Computed values

- LuInO<sub>3</sub> (space group P6<sub>3</sub>/mmc): DFT (PBE) formation energy -2.5 eV/atom
- Rb<sub>2</sub>K<sub>3</sub>Cl<sub>5</sub> (space group C2/m), +1.2% biaxial strain in the (010) plane: SevenNet-0 (machine-learned potential) volume 30 Å³/atom
- CaPbAl4Se8 (space group P422): PET-MAD-S 1.6 (machine-learned potential) (remark: without LO-TO splitting) highest zone-center phonon frequency 446 cm-1
- Cd2SeS (space group P-4m2): DFT (PBEsol) (remark: without LO-TO splitting) highest zone-center phonon frequency 251 cm-1
- AuB3P3 (space group Pm): GFN1-xTB (tight binding) volume 17 Å³/atom
- ScMn2 (space group P63/mmc): r2SCAN meta-GGA density of states within about 0.4 eV of the Fermi level 1.000 states/eV per atom
- In5P4As (space group Imm2): PET-OMat-S+D3(BJ) (machine-learned potential) formation energy -0.2 eV/atom
- beta-antimony telluride: DFT-LDA (remark: doubtful: it includes the strain energy of another functional's geometry) formation energy -0.1 eV/atom; vs experimental value: Sb2Te3 (R-3m): formation enthalpy = -59.05 kJ/mol (powder, 298 K, EMF with glycerol electrolyte)